Calculated properties

Formula	Symmetry	Theory	Remark	Result	observed
Ni3Fe2Gd	No. 191	PBE	-	maximum local moment m_max 7.06 μ_B; magnetization 0.08 T; magnitude of the spin polarization at the Fermi level 57 %; E(lowest non-FM order) − E(FM) -15 meV per magnetic atom	-
Ca2VBr3Cl3	P2/m	PBE	-	maximum local moment m_max 2.45 μ_B; magnetization 0.12 T; E(lowest non-FM order) − E(FM) 0.0 meV per magnetic atom	-
CoSr2O4	No. 4	r2SCAN+U	-	maximum local moment m_max 2.93 μ_B; magnetization 0.00 T; E(lowest non-FM order) − E(FM) -13 meV per magnetic atom	-
Mn2LaSi2	No. 139	r²SCAN	-	maximum local moment m_max 3.53 μ_B; magnetization 0.00 T; magnitude of the spin polarization at the Fermi level 0.0 %; E(lowest non-FM order) − E(FM) -127 meV per magnetic atom	ordered moment 2.74 μB (for Mn, 4.2 K, neutron powder diffraction), saturation moment per atom 0.616 μB (ThCr2Si2 type, powder, 4.2 K, at 20 kOe, Faraday method)
NiLiO2	No. 12	r²SCAN	the magnetic order is undecided	maximum local moment m_max 0.82 μ_B; magnetization 0.35 T; E(lowest non-FM order) − E(FM) 1 meV per magnetic atom	-
Fe4KCsO7	No. 186	r²SCAN	-	maximum local moment m_max 3.50 μ_B; magnetization 0.00 T; E(lowest non-FM order) − E(FM) -391 meV per magnetic atom	-
NiLiKO2	No. 129	r²SCAN	-	maximum local moment m_max 1.33 μ_B; magnetization 0.00 T; E(lowest non-FM order) − E(FM) -7 meV per magnetic atom	-
IrRhMn	No. 62	r²SCAN	-	maximum local moment m_max 3.55 μ_B; magnetization 0.00 T; magnitude of the spin polarization at the Fermi level 0.0 %; E(lowest non-FM order) − E(FM) -165 meV per magnetic atom	-
Mn7W2B6	No. 113	r²SCAN	-	maximum local moment m_max 2.31 μ_B; magnetization 1.17 T; magnitude of the spin polarization at the Fermi level 42 %; E(lowest non-FM order) − E(FM) 9.5 meV per magnetic atom	-
CrMnKF6	No. 129	PBE	-	maximum local moment m_max 4.02 μ_B; magnetization 0.69 T; E(lowest non-FM order) − E(FM) 1 meV per magnetic atom	-
EuNi2Ir3	P6/mmm	r²SCAN	-	maximum local moment m_max 6.57 μ_B; magnetization 0.74 T; magnitude of the spin polarization at the Fermi level 45 %; E(lowest non-FM order) − E(FM) 10 meV per magnetic atom	-
RuNiSr2O6	No. 87	r2SCAN+U	-	maximum local moment m_max 1.72 μ_B; magnetization 0.39 T; magnitude of the spin polarization at the Fermi level 100 %; E(lowest non-FM order) − E(FM) 24 meV per magnetic atom	-
CsTiF4	P4/mbm	r²SCAN	-	maximum local moment m_max 0.68 μ_B; magnetization 0.00 T; E(lowest non-FM order) − E(FM) -13 meV per magnetic atom	-
VCrSr2O6	No. 225	r2SCAN+U	-	maximum local moment m_max 2.26 μ_B; magnetization 0.00 T; E(lowest non-FM order) − E(FM) -56 meV per magnetic atom	-
double perovskite TiMnLa2O6	-	PBE	-	maximum local moment m_max 3.98 μ_B; magnetization 0.00 T; E(lowest non-FM order) − E(FM) -15 meV per magnetic atom	-
V2LiO4	No. 74	r2SCAN+U	-	maximum local moment m_max 1.42 μ_B; magnetization 0.00 T; E(lowest non-FM order) − E(FM) -3 meV per magnetic atom	-
VKF3	No. 20	r2SCAN+U	-	maximum local moment m_max 2.22 μ_B; magnetization 0.00 T; E(lowest non-FM order) − E(FM) -75 meV per magnetic atom	-
CdFeC2O6	No. 2	r2SCAN+U	-	maximum local moment m_max 3.49 μ_B; magnetization 0.00 T; E(lowest non-FM order) − E(FM) -2 meV per magnetic atom	-
m-MnLiO2	-	r2SCAN+U+rVV10	-	maximum local moment m_max 3.29 μ_B; magnetization 0.00 T; E(lowest non-FM order) − E(FM) -59 meV per magnetic atom	MnLiO2 (Pmmn): ordered moment 3.69 μB (for Mn, at 11 K, by neutron diffraction, on a powder)
MoVCrO6	No. 12	r²SCAN	the magnetic order is undecided	maximum local moment m_max 2.33 μ_B; magnetization 0.13 T; E(lowest non-FM order) − E(FM) -4 meV per magnetic atom	-
ZnKGe	No. 194	r²SCAN	-	maximum local moment m_max 0.10 μ_B; magnetization 0.05 T; magnitude of the spin polarization at the Fermi level 40 %; E(lowest non-FM order) − E(FM) 16.8 meV per magnetic atom	-
Sn3RhNb2Ti3	No. 193	r²SCAN	-	maximum local moment m_max 0.16 μ_B; magnetization 0.04 T; magnitude of the spin polarization at the Fermi level 11 %; E(lowest non-FM order) − E(FM) 1 meV per magnetic atom	-
Cu4La3Ba2O11	No. 107	r²SCAN	-	maximum local moment m_max 0.50 μ_B; magnetization 0.01 T; magnitude of the spin polarization at the Fermi level 15 %; E(lowest non-FM order) − E(FM) -18 meV per magnetic atom	-
NaCl-type NpTe	-	r2SCAN+rVV10	-	maximum local moment m_max 3.96 μ_B; magnetization 0.00 T; magnitude of the spin polarization at the Fermi level 0.0 %; E(lowest non-FM order) − E(FM) -325 meV per magnetic atom	-
Y2MgFe3	R-3m	r²SCAN	-	maximum local moment m_max 2.67 μ_B; magnetization 0.00 T; magnitude of the spin polarization at the Fermi level 0.0 %; E(lowest non-FM order) − E(FM) -68.3 meV per magnetic atom	-
GdCs5S4	No. 111	PBE	-	maximum local moment m_max 6.91 μ_B; magnetization 0.15 T; E(lowest non-FM order) − E(FM) 0.0 meV per magnetic atom	-
FePbRa2O6	No. 107	r²SCAN	-	maximum local moment m_max 3.02 μ_B; magnetization 0.00 T; E(lowest non-FM order) − E(FM) -24 meV per magnetic atom	-
PbTiZr	No. 139	r²SCAN	-	maximum local moment m_max 0.92 μ_B; magnetization 0.00 T; magnitude of the spin polarization at the Fermi level 0.0 %; E(lowest non-FM order) − E(FM) -3 meV per magnetic atom	-
Fe2Ba2O5	No. 139	r2SCAN+rVV10	-	maximum local moment m_max 3.68 μ_B; magnetization 0.89 T	BaFeO2.5 (monoclinic vacancy-ordered perovskite, P21/c): ordered moment 4.2 μB (for Fe, 300 K, neutron powder diffraction)
Mn2NiRaO6	No. 162	r²SCAN	the magnetic order is undecided	maximum local moment m_max 2.54 μ_B; magnetization 0.34 T; E(lowest non-FM order) − E(FM) -28 meV per magnetic atom	-
FeCdLiF6	No. 163	r2SCAN+U	-	maximum local moment m_max 4.09 μ_B; magnetization 0.00 T; E(lowest non-FM order) − E(FM) -1 meV per magnetic atom	-
NaFePd2O6	P21/m	r2SCAN+U	-	maximum local moment m_max 3.86 μ_B; magnetization 0.00 T; E(lowest non-FM order) − E(FM) -8.4 meV per magnetic atom	-